Simulation summary

Formula, Space group, Case, Method, Remark, Result, experimental value
orthorhombic Pt3CuAl, Cmcm, -, DFT (r2SCAN), -, volume 14.1 Å³/atom, -
LiNbO3-type ZnTiO3, R3c, -, a fit to the RPA's screening (on r2SCAN's bands), -, inverse range of the screening 1.47 Å⁻¹, -
chalcopyrite LiGaTe2, I-42d, (101) surface, r2SCAN+rVV10, -, surface energy 0.47 J/m2, -
(001) tetragonal Sr2Pd2Pt2P3 surface, I-4m2, -, DFT (r2SCAN), -, surface energy 1.17 J/m2, -
tetragonal MnPd5Sb, P4/mmm, -, DFT (r2SCAN), -, shear modulus 54 GPa; Young's modulus 146 GPa, -
(10-12) CaAl2Si2-type BaCd2As2 surface, P-3m1, -, r2SCAN+rVV10, -, surface energy 0.71 J/m2, -
pyrophanite (MnTiO3), R-3, (0001) slab, DFT (r2SCAN), -, adsorption energy of whole H2O in r2SCAN -0.84 eV, -
tetragonal Cu2S, -, -, DFT (r2SCAN), -, formation energy -0.20 eV/atom, "Cu2S (chalcocite, P21/c): formation enthalpy -79.5 kJ/mol (298.15 K)"
(100) orthorhombic Ce3B2N4 surface, Immm, -, DFT (r2SCAN), -, work function 2.89 eV, -
rhombohedral Rb2TiW3O12, R-3m, -, DFT (r2SCAN), -, density 5.95 g/cm³; energy above competing phases 16 meV/atom; cohesive energy 6.10 eV/atom, -
tetragonal AgAlTe2, I-42d, "neutral aluminum vacancy defect, Al-rich", DFT (r2SCAN), -, formation energy 3.38 eV, -
tetragonal Ca2CoSi2O7, P-42_1m, -, hybrid DFT (HSE06), -, calculated least direct gap 4.52 eV; density 3.30 g/cm³; energy above competing phases 16 meV/atom, -
GaAl3As4, P-43m, -, a search for surface states (r2SCAN), -, calculated semilocal surface band gap 1.33 eV, -
monoclinic Sr3B2S6, C2/c, -, an estimate of Ce³⁺'s light (r2SCAN+U ΔSCF and a learned potential's force constants), -, estimated Stokes shift of Ce³⁺ 0.20 eV; estimated width of each of Ce³⁺'s two emission bands at 300 K 174 meV, -
(0001) hexagonal CaHf3N4 surface, P6_3/mmc, -, DFT (r2SCAN), "on (0001), O nearest to Ca, H to N", barrier to splitting adsorbed H2O in r2SCAN 0.87 eV; transition-state energy for splitting H2O in r2SCAN -0.304 eV, -
Mg4CdTe5, I-4, -, a fit to the RPA's screening (on r2SCAN's bands), -, inverse range of the screening 1.10 Å⁻¹, -
LuPa2O6, Immm, -, DFT (r2SCAN), -, formation energy -3.95 eV/atom, -
tetragonal YBi2O4Cl, P4/mmm, -, hybrid DFT (HSE06), -, calculated least direct gap 2.78 eV; calculated band gap with spin-orbit coupling 2.20 eV, "band gap 2.5 eV (powder, diffuse reflectance)"
(110) cubic LiMgPdSb surface, F-43m, -, DFT-PBEsol, -, work function 2.98 eV, -
O3-NaCoO2, R-3m, -, hybrid DFT (HSE06), -, calculated band gap 4.11 eV, -
(10-11) hexagonal ZrCoGa surface, P-62m, -, DFT (r2SCAN), -, surface energy 2.03 J/m2, -
Sb2OS2, P-1, -, HSE06+D3, -, calculated band gap 1.79 eV, -
chalcopyrite AgGaS2, -, -, DFT (r2SCAN), -, bulk modulus 68 GPa, bulk modulus 60 GPa (chalcopyrite)
trigonal Tl4V2O7, P-3m1, -, r2SCAN+rVV10, -, volume 17.7 Å³/atom, "volume 18.17 Å³/atom (293 K, diffraction)"